TiVO4 (C2221) was studied in HSE06, where its computed energy gap equals 2.21 eV.
TlGe3SbTe5 (R3m, No. 160) was studied in evGW0, where its computed energy gap equals 0.68 eV.
Within r²SCAN, Ti3PbC2 (P6_3/mmc, No. 194) is found to have a computed energy gap of 0.00 eV.
Within r²SCAN+rVV10, spinel MnRh2O4 is found to have a computed energy gap of 1.16 eV.
In experiments on P (P-1), the band gap is 1.9 eV (fibrous red phosphorus). Within an optimally tuned hybrid, white P (P-1) is found to have a computed energy gap of 4.64 eV.
In experiments on AlAs (F-43m), the band gap is 2.15 eV (zincblende, 300 K, indirect). zinc-blende AlAs (F-43m) (start: r²SCAN) was studied in GW (G0W0 from r²SCAN), where its computed energy gap equals 2.44 eV.
Within r²SCAN, Hf2GaO (P6_3/mmc, No. 194) is found to have a computed energy gap of 0.00 eV.
Within r²SCAN, Mo26Ge (Im-3m, No. 229) (spin-unpolarized) is found to have a computed energy gap of 0.00 eV.
pucherite (BiVO4) was studied in DD-r²SCANH with spin-orbit coupling, where its computed energy gap equals 3.92 eV.
SrTi2O5 (C2) was studied in HSE06, where its computed energy gap equals 3.55 eV.
Within r²SCAN+rVV10, Ti2N (P-3m1) (no spin) is found to have a computed energy gap of 0.00 eV.
In experiments on InGaS3 (P61), the band gap is 2.73 eV (imaging spectroscopic ellipsometry). InGaS3 (P6_1, No. 169) was studied in HSE06, where its computed energy gap equals 3.21 eV.